* Hf5In2 (C2/m, monoclinic): MACE-MPA-0 (machine-learned potential) energy of formation -0.1 eV per atom
* Ga15NiSb16 (I-43m, cubic): r2SCAN lattice constant a 12.21 Å
* Co2Sb3 (R-3c, rhombohedral), neutral interstitial nitrogen (N_i), 30-atom supercell, Co-rich conditions: r2SCAN defect formation energy 1.6 eV
* CoAl5 (P-3m1, trigonal): PBEsol elastic constant C13 63.56 GPa, elastic constant C33 182.6 GPa, elastic constant C44 42.96 GPa, largest spin moment on one atom 0.578 μB, Poisson's ratio (Hill average) 0.292, longitudinal speed of sound in a polycrystal 6.743 km/s
* Pd2Ag2Al (110) surface (I4/mmm, tetragonal), film thickness 6.1 Å: HSEsol (remark: doubtful) density of states within about 0.2 eV of the Fermi level 0.212 states/eV per atom
* La2PtN2 (I4/mmm, tetragonal), arsenic substitutional on nitrogen (As_N), substituted fraction x = 1/10: PET-OMat-S (machine-learned potential) substitution energy 1.7 eV
* SrRhZn, thin (100)-oriented layer, about 9 Å thick, orientation given in the ordered crystal's axes, with copper in place of the outermost rhodium: rVV10 work function 3.3 eV
* PbMn2O6 (P-31m, trigonal), vanadium substitutional on manganese, substituted fraction x = 1/6: PBEsol (remark: not the ground state) lattice constant a 4.928 Å, lattice constant c 4.696 Å, mean distance from the doped site to its 6 nearest neighbours 1.863 Å, change in volume per atom 1.526 %
* PbSnTeS (Pmmm, orthorhombic): SCAN (remark: doubtful: it includes the strain energy of another functional's geometry) energy of formation -0.3 eV per atom
* MgHg5SeTe5 (P1, triclinic), neutral mercury-site vacancy (V_Hg) (site 1 of 5), 36-atom supercell, referenced to the pure elements: N12 (remark: doubtful: it includes the strain energy of another functional's geometry) defect formation energy 1.7 eV
* CsAuI4O12 (C2), neutral I vacancy (site 1 of 2), 36-atom cell, from the pure elements: LDA (remark: doubtful: it includes the strain energy of another functional's geometry) defect formation energy 3.9 eV
* Ca2Ni3AgSb4 (P-4m2, tetragonal), neutral calcium-site vacancy (V_Ca), calculated in a cell of 30 atoms: r2SCAN density of states within about 0.4 eV of the Fermi level 0.524 states/eV per atom
* TiCu3O4 (Cm, monoclinic), zinc substitutional on copper (Zn_Cu) (3-fold site), substituted fraction x = 1/9: r2SCAN lattice constant a 11.69 Å, lattice constant b 2.973 Å, lattice constant c 7.215 Å, mean distance from the doped site to its 3 nearest neighbours 1.913 Å, change in volume per atom 0.106 %
* Ga3NAsSb (Imm2, orthorhombic): r2SCAN lattice constant a 3.748 Å, lattice constant b 3.911 Å, lattice constant c 16.46 Å, density 5.780 g/cm³, mean distance to the nearest neighbour 2.281 Å, shortest distance between two atoms 2.094 Å
* antiperovskite Ni3ZnC, germanium substitutional on carbon (Ge_C), substituted fraction x = 1/8: HSE12s density of states within about 0.4 eV of the Fermi level 0.308 states/eV per atom
* Zr5FePt2 (Pbam), (100) surface, 3.6 Å film: PBEsol surface energy 1.6 J/m²
* MgAs2O6 (P-31m, trigonal): PBEsol elastic constant C13 55.97 GPa, elastic constant C33 181.6 GPa, elastic constant C44 57.50 GPa, Poisson's ratio (Hill average) 0.258, longitudinal speed of sound in a polycrystal 7.164 km/s, transverse speed of sound in a polycrystal 4.091 km/s
* SnSCNF (Pnma, orthorhombic), neutral sulfur-site vacancy (V_S), 40-atom supercell, referenced to the pure elements: rVV10 defect formation energy 1.4 eV
* full-Heusler ScPd2Sn (110) surface, film thickness 6.9 Å: PET-OMat-S (machine-learned potential) surface energy 1.1 J/m²
* Ta6Mo5Co (Immm, orthorhombic): r2SCAN+rVV10 density of states within about 0.4 eV of the Fermi level 0.573 states/eV per atom
* FeRh2Pt (P4/mmm, tetragonal): PBEsol+DMFT largest lasting moment of a d shell in the paramagnet 2.758 μB, largest instantaneous moment of a d shell 2.961 μB
* Hf2Ta3Ge4 (P21/c, monoclinic), antimony substitutional on germanium (Sb_Ge) (next to 1 Ge, 4 Hf and 4 Ta), substituted fraction x = 1/16: HSE06 density of states within about 0.4 eV of the Fermi level 0.323 states/eV per atom
* Ca2Zn3Ga4Al (P-4m2, tetragonal), neutral zinc-site vacancy (V_Zn) (8-fold site), 30-atom supercell, referenced to the pure elements: LDA (remark: doubtful: it includes the strain energy of another functional's geometry) defect formation energy 1.4 eV
* WSTe (Cm, monoclinic), neutral sulfur-site vacancy (V_S) (site 3 of 4), 24-atom supercell, referenced to the pure elements: PET-MAD-S 1.6 (machine-learned potential) (remark: doubtful: it includes the strain energy of another functional's geometry) defect formation energy 3.3 eV
* Cd5Zn3Se6Te2 (R3m), In substituting for Zn (site 1 of 3), 1 in 9: HSE06 (remark: doubtful) net spin moment of the cell 0.500 μB, largest spin moment on one atom 0.091 μB
* NiAs-type PtSn: r2SCAN lattice constant a 4.136 Å, lattice constant c 5.478 Å [experiment: a = 4.101, c = 5.441 Å (diffraction)]
* Ba2Au4ZnGe3 (P-4m2), neutral Au vacancy (site 1 of 3), 30-atom cell: r2SCAN density of states within about 0.4 eV of the Fermi level 0.420 states/eV per atom
* hexagonal close-packed nickel (10-11) surface, film thickness 3.7 Å: TASK net moment 0.8 μB per atom
* WTi5C4Si2 (P3m1, trigonal), gallium substitutional on silicon (Ga_Si) (next to 6 Ti), substituted fraction x = 1/8: r2SCAN substitution energy 0.0 eV
* Rb2K2CdP2 (R-3m): SG4 (remark: doubtful) mean electronic relative permittivity 5.111, long-wavelength refractive index (mean over directions) 2.261
* Ti2WIn (P4/mmm, tetragonal), neutral tungsten-on-indium antisite (W_In), 32-atom supercell, referenced to the pure elements: HSE06 (remark: doubtful: it includes the strain energy of another functional's geometry) defect formation energy 1.5 eV
* ZrAuGe2 (P4/nmm), Si substituting for Ge (next to 4 Ge and 4 Zr), 1 in 16: HSE06 density of states within about 0.4 eV of the Fermi level 0.362 states/eV per atom